Calculated properties

At the LDA (VWN) level, cubic MnPtAgPb intermetallic in P$\bar{4}$3m (remark: doubtful: it includes the strain energy of another functional's geometry) shows a relative energy vs. F$\bar{4}$3m ordering of 16.55 meV atom⁻¹.

At the r²SCAN level, rhombohedral Zn$_{3}$InAlO$_{6}$ (zinc indium aluminum oxide) in R3m shows a lattice parameter a of 3.253 Å, a c of 41.37 Å, a density ρ of 5.703 g/cm^3, a ⟨d$_{NN}$⟩ of 1.953 Å, a distance from oxygen to the closest atom in its first coordination shell of 1.875 Å and a distance from O to its farthest first-shell neighbor of 2.181 Å.

At the rSCAN level, rhombohedral Au$_{4}$In$_{7}$Sb (gold indium antimonide) in R3m shows an average DOS within approximately ±0.4 eV of the Fermi level of 0.339 states/eV per atom.

At the GGA-PBEsol level, monoclinic TaNbN$_{2}$ (tantalum niobium nitride) in Cm shows a density ρ of 11.77 g/cm^3, a ⟨d$_{NN}$⟩ of 2.200 Å, a lattice parameter a of 10.62 Å, a cell parameter along the b axis of 2.887 Å, a c of 5.775 Å and a ∠(a, c) of the conventional cell of 105.8 degrees.

According to WC, rhombohedral strontium titanium oxide in R3m (remark: doubtful) has a volume of 11.9 Å^3/atom. In the lab, SrTiO3 (Pm-3m) shows a volume of 11.91 Å³/atom (diffraction).

At the optB88-vdW level, rhombohedral AgCrSeTe in R3m ((0001) plane strained biaxially by -3%) shows a calculated E$_{g}$ of 0.00 eV.

According to GGA-PBE, Cr2MnFe in P4/mmm (remark: doubtful) has a volume of 11.3 Å^3/atom.

At the MACE-MPA-0 (machine-learned potential) level, rhombohedral sodium metabismuthate in R3c shows a volume of 13.8 Å^3/atom. Measurements on NaBiO3 (R-3) find a volume of 14.30 Å³/atom (diffraction).

At the GGA-PBEsol level, cubic Ti$_{3}$AlN (titanium aluminum nitride) in Pm$\bar{3}$m (at a pressure of 1.5 GPa) (remark: without LO-TO splitting) shows an ω$_{max}$(Γ) of 659 cm-1.

According to RPBE, nickel (under uniaxial strain of -0.8% in the [001] direction) has a calculated E$_{g}$ of 0.00 eV. In the lab, unstrained Ni (Fm-3m) shows a band gap of 0 eV (a metal, no gap).

According to DFT-LDA, cubic FeIr$_{3}$ intermetallic in Pm$\bar{3}$m (remark: doubtful) has a volume of 12.8 Å^3/atom.

According to GGA-PBEsol, Heusler Co$_{2}$MnGa has an average DOS within approximately ±0.2 eV of the Fermi level of 0.544 states/eV per atom, a Fermi velocity averaged over the Fermi surface of 1.933 10⁵ m/s, a degree of spin polarisation around E$_{F}$ of 76.37 % and a largest single-site spin moment (m$_{max}$) of 2.575 μ_B. Experiment gives it an ordered moment of 3 μB (L21, for Mn).

At the PBE+U level, FeO in P42/mmc (on the lattice of CuO) shows a net magnetic moment μ of 2.00 μB per atom.

According to WC, orthorhombic Pt$_{7}$Si$_{4}$ (platinum silicide) in Imm2 ((100)-plane biaxial strain: +1%, cell clamped out of plane) has a calculated E$_{g}$ of 0.00 eV.

At the CHGNet 0.3.0 (machine-learned potential) level, monoclinic SnZnSi$_{2}$O$_{6}$ in C2/c ((100) plane strained biaxially by +0.75%) shows an E$_{strained}$ − E$_{unstrained}$ of 0.401 meV atom⁻¹ and a mean in-plane normal stress in the tension-positive convention of 0.614 GPa.

According to MACE-MPA-0+D3(BJ) (machine-learned potential), hexagonal GaAlB$_{2}$N$_{4}$ in P$\bar{6}$m2 (at a pressure of 4 GPa) has a volume of 10.0 Å^3/atom.